DFT results

SCAN predicts that LuPd2Si2 [#139] has a calculated band gap of 0.00 eV. In experiments on LuPd2Si2 (I4/mmm), the band gap is 0 eV (a metal, no gap).
rev-vdW-DF2 gives AsGaSe2Te [#160] a calculated band gap of 0.00 eV.
HSE06@PBE predicts that InGaAl4N6 [#8] has a calculated band gap of 3.50 eV.
GW (G0W0 from PBE) gives InGaP2 [P3m1] a calculated band gap of 1.38 eV. In experiments on Ga0.5In0.5P (alloy, F-43m), the band gap is 1.85 eV (direct).
PBE gives CdZn2In2O6 [R3m] (+1.6% biaxial strain in the (11-20) plane, other dimensions held) a calculated band gap of 0.36 eV.
LDA predicts that Na2TiMoO6 [#146] (-1.5% biaxial strain in the (0001) plane) has a calculated band gap of 1.82 eV.
PBE+D3(BJ) gives AlN [P63/mmc] (started as NiAs type) a calculated band gap of 4.82 eV. In experiments on AlN (wurtzite, P63mc), the band gap is 6.28 eV (300 K).
AM05 predicts that BaPt5 [P6/mmm] (+1% biaxial strain in the (11-20) plane) has a calculated band gap of 0.00 eV.
r2SCAN+D3(BJ) predicts that TiSn2S4Se2 [#156] has a calculated band gap of 0.44 eV.
HSE06 gives a free-standing 2D crystal of VOCl (-2% biaxial strain in its plane) a calculated band gap of 2.34 eV.
optB88-vdW gives Ge4STe3 [#6] (+1% uniaxial strain along [001]) (remark: doubtful: the k-points may have missed a band edge, or a crossing of bands) a calculated band gap of 0.33 eV.
AM05 gives SnGeO4 [#65] (+0.5% uniaxial strain along [100]) a calculated band gap of 0.30 eV.
PBEsol predicts that SnS [#62] (-2% uniaxial strain along [001]) has a calculated band gap of 0.48 eV. When unstrained SnS (Pnma) is measured, the band gap is 1.09 eV (300 K, indirect).
PBE predicts that MgZnSSe [P3m1] has a calculated band gap of 1.65 eV.
PBE gives B1 ZnO (-2% biaxial strain in the (110) plane) a calculated band gap of 0.72 eV. Measurements on unstrained ZnO (phase not stated) find a band gap of 3.37 eV (intrinsic ZnO).
PBEsol predicts that a free-standing 2D crystal of As2O3 has a calculated band gap of 3.89 eV.
PBE+rVV10L predicts that hexagonal NiSe [P63/mmc] (+1% biaxial strain in the (0001) plane) has a calculated band gap of 0.00 eV.
LAK predicts that TiSiC2 [#156] has a calculated band gap of 1.34 eV.
TPSS gives CaGa2 [#227] a calculated band gap of 0.00 eV.
LDA predicts that Cs2RbInF6 [#225] has a calculated band gap of 5.49 eV.
HSE06@PBE predicts that NaBeSb [#194] (-2.4% biaxial strain in the (0001) plane) has a calculated band gap of 1.29 eV.
PBEsol predicts that Cu3In2AlO6 [#164] has a calculated band gap of 0.51 eV.
mBJ gives Ca3ZnS4 [Pm-3m] a calculated band gap of 1.34 eV.
BLYP predicts that TaSiAs [#129] has a calculated band gap of 0.00 eV.